strontium magnesium nitride (SrMg$_{2}$N$_{2}$) (P$\bar{3}$m1) | GGA-PBEsol | elastic Debye temperature: 596.4 K
TaN (P63/mmc) | GGA-PBEsol | elastic Debye temperature: 579.6 K
beta-cristobalite SiO$_{2}$ (I$\bar{4}$2d) | GGA-PBEsol | elastic Debye temperature: 476.8 K [experimental value: SiO2 (amorphous, fused quartz): Debye temperature 496 K (from elastic constants, ultrasonic)]
barium magnesium sulfide (Ba$_{3}$MgS$_{4}$) (Pm$\bar{3}$m) | PET-OMAD-S (machine-learned potential) | elastic Debye temperature: 278.2 K
ZnLa intermetallic (Pm$\bar{3}$m) | GGA-PBEsol | elastic Debye temperature: 226.7 K
strontium tin lead oxide (Sr$_{6}$SnPbO$_{2}$) (Fm$\bar{3}$m) | GGA-PBE | elastic Debye temperature: 278.5 K
ordered Sc$_{0.5}$Ga$_{0.5}$N (Cm) | GGA-PBEsol | elastic Debye temperature: 519.4 K
hafnium titanium carbide (HfTiC) (R3m) | GGA-PBEsol | elastic Debye temperature: 406.8 K
GaBP$_{2}$ (P$\bar{4}$m2) | GGA-PBEsol | elastic Debye temperature: 618.5 K
rock-salt SnSb (Fm$\bar{3}$m) | PW91 | elastic Debye temperature: 215.3 K [experimental value: SnSb (rhombohedral, incommensurately modulated superlattice, R-3m): Debye temperature 208 K (calorimetric, specific heat)]
K$_{4}$Cl$_{3}$F (Pm$\bar{3}$m) | GGA-PBEsol | elastic Debye temperature: 251.9 K
gallium aluminum nitride (GaAl$_{2}$N$_{3}$) (P3m1) | GGA-PBEsol | elastic Debye temperature: 774.2 K
InBPSb (P3m1) | GGA-PBEsol | elastic Debye temperature: 352.9 K
ordered PbTe$_{0.5}$Se$_{0.5}$ (P4/mmm) | GGA-PBEsol | elastic Debye temperature: 193.3 K
NbCo$_{2}$Al intermetallic (P4/mmm) | GGA-PBEsol | elastic Debye temperature: 508.4 K
hafnium zirconium carbide (HfZrC) (R3m) | GGA-PBEsol | elastic Debye temperature: 368.5 K
yttrium magnesium germanide (YMgGe) (P6$_{3}$/mmc) | GGA-PBEsol | elastic Debye temperature: 368.2 K
MoWCSi (P3m1) | GGA-PBEsol | elastic Debye temperature: 573.3 K
ordered GeS$_{0.5}$Te$_{0.5}$ (R3m) | rev-vdW-DF2 | elastic Debye temperature: 246.7 K
NbMo2 (I4/mmm) | GGA-PBE | elastic Debye temperature: 420.9 K
YS (Fm-3m), on the lattice of YSe | GGA-PBEsol | elastic Debye temperature: 316.9 K [experimental value: unstrained YS (Fm-3m): Debye temperature 358 K (single crystal, calorimetric, low-temperature specific heat)]
WZ InP | GGA-PBEsol | elastic Debye temperature: 292.7 K [experimental value: InP (cubic, F-43m): Debye temperature 420 K (300 K)]
ferroelectric NaNO$_{2}$ | GGA-PBEsol | elastic Debye temperature: 327.6 K [experimental value: Debye temperature 302 K (single crystal, calorimetric, specific heat below about 4 K)]
Hf$_{2}$Li intermetallic (I4/mmm) | r²SCAN | elastic Debye temperature: 210.4 K